## Li4TeO5 (P-1)
PBEsol results
mean atomic volume: 9.2 Å³ per atom
experimental value: volume = 9.12 Å³/atom (diffraction)

## fluorite calcium fluoride
r2SCAN+rVV10 results
mean atomic volume: 13.2 Å³ per atom
experimental value: volume = 13.59 Å³/atom (298 K, diffraction)